The (100) face of Ba₂Y₂O₅ [C2/m] was studied in r2SCAN, where its ionisation energy equals 3.50 eV.

As in an interstitial position in Bi₄GeSe₇ [P3̄m1] was studied in the study of a defect (r²SCAN+rVV10, against HSE06's band edges), where its defect formation enthalpy at mid-gap E_F under the growth conditions most favourable to the defect equals 1.04 eV and its ΔE_f of the interstitial (E_F at mid-gap, μ of the pure element) equals 0.92 eV.

Within HSE06, LaAuZnAs₂ [P3m1] is found to have a calculated band gap of 0.00 eV.

tetragonal Y₂Ge₂O₇ was studied in r2SCAN, where its net magnetic moment μ equals 0.00 μB per atom.

Ca₂(O₂)F₂ [C2/m] was studied in r²SCAN+U ΔSCF, scaled to measurement, where its estimated lowest 4f→5d absorption energy of Ce³⁺ equals 3.07 eV.

Within r²SCANh, TlCu₁₆B₁₅Se₃₂ [I4̄] is found to have a density ρ of 5.85 g/cc and a formation energy ΔE_cp relative to the most competing phases of 26 meV atom⁻¹.

Within r2SCAN, the (001) face of Y₂OS₂ [P2₁/c] is found to have a surface formation energy of 0.87 J/m².

Within r2SCAN, Ti₂V₂C₃ [R3̄m] is found to have a formation energy from the elements of -0.80 eV atom⁻¹.

BaAu2SiSe4 [I222] was studied in r²SCAN+rVV10, where its formation energy from the elements equals -0.84 eV atom⁻¹.

Within HSE06, LiCaN [Pnma] is found to have a calculated E_g^dir of 2.40 eV.

C in an interstitial position in miassite (Rh₁₇S₁₅) was studied in r2SCAN, where its interstitial carbon binding energy equals -2.39 eV, its lattice volume expansion due to a single carbon interstitial equals 12.1 Å^3 and its change in total magnetization of the cell upon insertion of one C atom equals 0.00 Bohr magnetons.

NaSc₃S₄ [P6₃/mmc] was studied in r2SCAN, where its density ρ equals 3.13 g/cc, its formation energy ΔE_cp relative to the most competing phases equals 18 meV atom⁻¹, its cohesive energy (E_coh) equals 5.18 eV atom⁻¹ and its total density of states (TDOS) at E_F equals 0.43 per eV per atom.

The (10-10) surface of breithauptite (NiSb) [P63/mmc] was studied in r2SCAN (remark: on (10−10), next to Ni), where its r2SCAN H₂(g) dissociative chemisorption barrier equals 0.28 eV and its r2SCAN saddle-point energy for H₂ dissociation equals 0.28 eV.

Sc₂Zr₃N₄ [P3̄m1] was studied in r2SCAN, where its elongation of the equilibrium crystal habit equals 1.06, its equilibrium crystal shape (ECS) flatness equals 1, its relative area of the most exposed facet family in the Wulff construction equals 91.7 %, its ⟨γ⟩_Wulff equals 1.48 J/m², its formation energy of a 5-nanometer particle equals -1.677 eV atom⁻¹ and its equilibrium morphology sphericity equals 0.82.

Within r2SCAN, Ni in an interstitial position in Nb₄O₅ [P4₂/nmc] is found to have an interstitial nickel binding energy of -3.39 eV, a lattice volume expansion due to a single nickel interstitial of 8.9 Å^3 and a change in total magnetization of the cell upon insertion of one Ni atom of 0.00 Bohr magnetons.

The (041) face of ScWB₄ [Pbam] was studied in r2SCAN, where its surface formation energy equals 2.38 J/m².

Within r²SCAN+rVV10, TlAgTiTe₃ [P2₁/m] is found to have a volume per atom of 27.9 A^3/atom.

When Ca3UO6 (P21) is measured, the volume is 14.16 Å³/atom (diffraction). Ca₃UO₆ [P2₁/c] was studied in r2SCAN, where its volume per atom equals 14.1 A^3/atom.

Within r2SCAN, the (001) face of SrYCuS₃ [Pnma] is found to have a surface formation energy of 0.73 J/m².

Within r2SCAN, La2Fe2Si2C [C2/m] is found to have a density ρ of 5.92 g/cc, a formation energy ΔE_cp relative to the most competing phases of -18 meV atom⁻¹, a cohesive energy (E_coh) of 5.39 eV atom⁻¹ and a total density of states (TDOS) at E_F of 0.23 per eV per atom.

Within r2SCAN, the (312̄) face of Ta₂CoSi₂ [C2/m] is found to have a workfunction of 4.27 eV.

Within band alignment in G0W0 (on r²SCAN's bands), the (010) face of β-NaFeO2-type LiGaSe₂ (atoms: as cut) is found to have an ionization energy (G0W0) of 6.81 eV and an EA (G0W0) of 2.98 eV.

Cs2HgBr4 [Pnma] was studied in r2SCAN, where its net magnetic moment μ equals 0.00 μB per atom.

A15 Nb₃Te was studied in LDA, where its rigidity modulus equals 97 GPa and its E-modulus equals 249 GPa.